First-principles data

orthorhombic ZnPdCa (#74)
functional: HSE06
electronic DOS in a window of about ±0.2 eV centered on the Fermi energy: 0.428 states/eV per atom

Al3BNP3 (Cm), at 2 GPa
functional: HSE06
remark: without LO-TO splitting
highest Γ-point phonon frequency: 737 1/cm

triclinic ordered ZnSi0.25Ge0.75N2 (#1)
functional: HSE12s
theoretical band gap: 4.0 eV

rhombohedral RuKSe2 (#160)
functional: PBEsol
Debye temperature ΘD from the average sound velocity: 254.3 K

Ti2Ta2SeS (Imma)
functional: LDA
V/N: 17 A^3/atom

YFI2 (P63/mmc), -3% biaxial strain in the (11-20) plane
functional: r2SCAN+D3(BJ)-ATM
strain energy: 9.368 meV atom⁻¹
mean in-plane stress (negative in compression): -1.905 GPa

tetragonal IrCo2Si3 (#123)
functional: MACE-MPA-0 (machine-learned potential)
V/N: 11 A^3/atom

orthorhombic AgY2Ge (#38)
functional: HSE06
electronic DOS in a window of about ±0.2 eV centered on the Fermi energy: 0.453 states/eV per atom
Fermi velocity averaged over the Fermi surface: 3.489 10⁵ m/s
Voigt–Reuss–Hill shear modulus: 45.14 GPa
modulus of elasticity (Hill average): 112.4 GPa
VRH Poisson's ratio: 0.245
polycrystalline longitudinal sound velocity: 4.678 km/s

hexagonal AgAu (#187)
functional: PBEsol
lowest ω_opt(Γ) (< 0 if imaginary): 116.6 1/cm

Ba7SrO8 (P-6m2)
functional: LAK
remark: doubtful: it includes the strain energy of another functional's geometry
mixing energy relative to BaO and SrO in the P63/mmc structure: 12.73 meV atom⁻¹

rhombohedral Zr3S2Se4 (#146)
functional: LDA
theoretical minimum direct energy gap: 1.050 eV

tetragonal Os2Mg2P (#127)
functional: PBEsol
remark: without LO-TO splitting
highest Γ-point phonon frequency: 426 1/cm

monoclinic Ta2Ca3O8 (#12)
functional: r2SCAN+D3(BJ)-ATM
CBM effective mass: 0.52 m0

trigonal ZnCoSr2O2Se2 (#156), -1% axial strain in the [11-20] direction
functional: HSE06
remark: not the ground state
total magnetic moment per atom: 0.4 μB/atom

tetragonal WHf4 (#87)
functional: PBEsol
V/N: 20 A^3/atom

LaYGaZn (F-43m)
functional: PBEsol
V/N: 24 A^3/atom

rhombohedral KAsF6 (potassium hexafluoroarsenate(V)) (#148)
functional: GLLB-SC
remark: doubtful: the cell may not be fully relaxed
theoretical minimum direct energy gap: 9.446 eV

rhombohedral InTi2N (#166)
functional: PBEsol
remark: doubtful: two programs disagree under PBEsol
direction-averaged resistivity scaling figure of merit (ρ0λ): 14.69 10⁻¹⁶ Ω m²
ρλ figure of merit for basal-plane transport: 14.52 10⁻¹⁶ Ω m²

rhombohedral ordered Sc0.5Ga0.5N (#166)
functional: PET-OMat-S (machine-learned potential)
V/N: 11 A^3/atom

orthorhombic Al2GaZnIr2Ti3 (#38)
functional: GAM
V/N: 15 A^3/atom

hexagonal PdNbSi (#194)
functional: optB86b-vdW
ΔHf: -0.5 eV/atom

rhombohedral TaLaSr2O6 (#148)
functional: r²SCAN
lowest ω_opt(Γ) (< 0 if imaginary): 73.59 1/cm
average ε∞: 4.090
n_avg (long-wavelength limit, mean over directions): 2.022
birefringence (ne − no): -0.025

PtS (P42/mmc), at 6 GPa
functional: HSEsol
V/N: 17 A^3/atom
observed: PtS (P42/mmc) at ambient pressure: volume 18.36 Å³/atom (diffraction)

cubic AlMg3 (#221)
functional: rSCAN
ΔHf: 0.0 eV/atom